{"formula": "CdZnSSe", "sg": "P-4m2", "xc": "GW (G0W0@HSE06)", "calculated widest gap in the density of states around EF [eV]": 2.283, "calculated energy gap between occupied and unoccupied states [eV]": 2.283, "experiment": "Cd0.5Zn0.5S0.5Se0.5 (wurtzite, P63mc): band gap 2.43 eV (film, 300 K, optical transmission)"}
{"formula": "Cd3HgSe2Te2", "sg": "Amm2", "case": "As substituting for Te, 1 in 8", "xc": "HSE06", "calculated widest gap in the density of states around EF [eV]": 0.671, "calculated energy gap between occupied and unoccupied states [eV]": 0.000}
{"formula": "tetragonal ordered Cd0.6Zn0.4Te", "sg": "I-4m2", "case": "neutral Zn-on-Te antisite (Zn_{Te}) (site 3 of 3), 30-atom cell", "xc": "r2SCANh+SOC", "calculated widest gap in the density of states around EF [eV]": 0.850, "calculated energy gap between occupied and unoccupied states [eV]": 0.850, "experiment": "Cd0.6Zn0.4Te (alloy, F-43m): band gap 1.84 eV (film, 4.5 K, exciton photoluminescence plus binding energy)"}
{"formula": "K2NiF4-type Ca2SiO4", "sg": "I4/mmm", "case": "Se substituting for Si, 1 in 5", "xc": "r2SCAN+D3(BJ)", "calculated widest gap in the density of states around EF [eV]": 3.907, "calculated energy gap between occupied and unoccupied states [eV]": 3.907}
{"formula": "orthorhombic ordered In0.5Ga0.25Al0.25P", "sg": "Amm2", "case": "S substituting for P (S_{P}) (next to 2 Ga and 2 In), 1 in 24", "xc": "TASK", "calculated widest gap in the density of states around EF [eV]": 1.964, "calculated energy gap between occupied and unoccupied states [eV]": 0.000, "experiment": "undoped In0.5Ga0.25Al0.25P (alloy, F-43m): band gap 2.25 eV (disordered alloy, at direct-indirect crossover composition)"}
{"formula": "monoclinic Cs2TeO2F4", "sg": "C2/m", "case": "neutral O vacancy defect (Vac_{O}), 36-atom cell", "xc": "B3LYP", "calculated widest gap in the density of states around EF [eV]": 5.242, "calculated energy gap between occupied and unoccupied states [eV]": 5.242}
{"formula": "CdZn3S3Se", "sg": "P3m1", "case": "neutral Cd-on-Zn antisite (next to 1 S and 3 Se), 32-atom cell", "xc": "r²SCAN", "calculated widest gap in the density of states around EF [eV]": 1.759, "calculated energy gap between occupied and unoccupied states [eV]": 1.759}
{"formula": "alpha-lithia", "case": "Ge substituting for O (Ge_{O}), 1 in 16", "xc": "r2SCANh", "calculated widest gap in the density of states around EF [eV]": 1.992, "calculated energy gap between occupied and unoccupied states [eV]": 0.000, "total spin moment ms of the cell [μB]": 2, "highest spin magnetic moment among all atomic sites [μB]": 0.723, "experiment": "undoped Li2O (Fm-3m): band gap 8.0 eV"}
{"formula": "monoclinic Al2B4PAs5", "sg": "Cm", "xc": "PBEsol", "calculated widest gap in the density of states around EF [eV]": 0.369, "calculated energy gap between occupied and unoccupied states [eV]": 0.369}
{"formula": "AgIn5S4Se4", "sg": "P-42m", "case": "N substituting for Se, 1 in 8", "xc": "GW (G0W0@r2SCAN)", "remark": "doubtful: the step to a band edge, which was taken from another method's bands, may not hold here", "calculated widest gap in the density of states around EF [eV]": 0.756, "calculated energy gap between occupied and unoccupied states [eV]": 0.756}
{"formula": "Gd3YO6", "sg": "R-3", "case": "Lu substituting for Y (site 2 of 2), 1 in 4", "xc": "PBEsol", "calculated widest gap in the density of states around EF [eV]": 3.089, "calculated energy gap between occupied and unoccupied states [eV]": 3.089}
{"formula": "monoclinic ordered CdSe0.75Te0.25", "sg": "Pc", "case": "I substituting for Te (I_{Te}), 1 in 4", "xc": "HSE06", "calculated widest gap in the density of states around EF [eV]": 1.290, "calculated energy gap between occupied and unoccupied states [eV]": 0.000}